When C6H11F6N2P (space group P21/c) is calculated with TASK, the computed smallest direct gap is 5.835 eV.

We ran MN12-SX on LaSeBr (space group Pnma) (on the lattice of LaSeCl) and found that its computed smallest direct gap is 1.923 eV.

When PbFCl-type LaSF is calculated with DFT (PBEsol), the computed smallest direct gap is 1.289 eV. In the lab, it shows a band gap of 2.8 eV (optical absorption edge).

When 2H-ScCuO2 (uniaxial [0001] strain of -0.75%) is calculated with hybrid DFT (HSE06), the computed smallest direct gap is 3.795 eV, the energy relative to the unstrained cell is 0.730 meV/atom and the uniaxial stress, positive in tension is -2.413 GPa. Experimentally, unstrained ScCuO2 (3-layer polytype, R-3m) has an optical gap of 3.88 eV (powder, UV-vis absorption spectra).

We ran hybrid DFT (HSE06) on triclinic GaSe2 (space group P1, triclinic) (uniaxial [100] strain of +1.6%) and found that its computed smallest direct gap is 1.560 eV and its hole mass (harmonic mean over directions) is 0.875 m_e.

When monoclinic ordered Cd0.5Hg0.5S0.75Se0.25 (space group Pm, monoclinic) (biaxial ε∥ = -2.25%, (010) plane) is calculated with PBEsol0, the computed smallest direct gap is 1.536 eV.

When monoclinic SbSe2 (space group C2/m, monoclinic) is calculated with PBEsol+D3(BJ), the computed smallest direct gap is 0.755 eV.

We ran hybrid DFT (HSE06) on monoclinic KZn2I5 (space group C2, monoclinic) and found that its computed smallest direct gap is 3.980 eV and its hole mass (harmonic mean over directions) is 0.957 m_e.

When rhombohedral CuTePSe (space group R3m, rhombohedral) is calculated with DFT-LDA (remark: doubtful: the gap is so narrow that the bands may be crossed or inverted), the computed smallest direct gap is 0.145 eV.

When monoclinic ordered Ba0.5Ca0.5Cu2O3 (space group P2_1/m, monoclinic) is calculated with r²SCAN0, the computed smallest direct gap is 1.611 eV.

We ran HISS on triclinic C3S8 (space group P-1, triclinic) (P = 3 GPa) and found that its computed smallest direct gap is 2.786 eV.

We ran DFT (PBEsol) on monoclinic Ag3P11 (space group Cm, monoclinic) (biaxial ε∥ = -3%, (001) plane) and found that its computed smallest direct gap is 1.068 eV.

When orthorhombic Cu2MgCl4 (space group Aem2, orthorhombic) (P = 1.5 GPa) is calculated with DFT (r2SCAN) (remark: doubtful: this method may have relaxed the cell to another structure than the given one), the computed smallest direct gap is 1.773 eV.

We ran HSE06+D3 on orthorhombic F (space group Cmce, orthorhombic) (P = 6 GPa) and found that its computed smallest direct gap is 6.196 eV.

When C10H6S2 (space group P-1) (at 0.5 GPa) is calculated with evGW0@r²SCAN, the computed smallest direct gap is 4.623 eV.

We ran B3LYP on cubic BaSnF6 (space group Fm-3m, cubic) (biaxial ε∥ = +1.6%, (111) plane) and found that its computed smallest direct gap is 8.247 eV.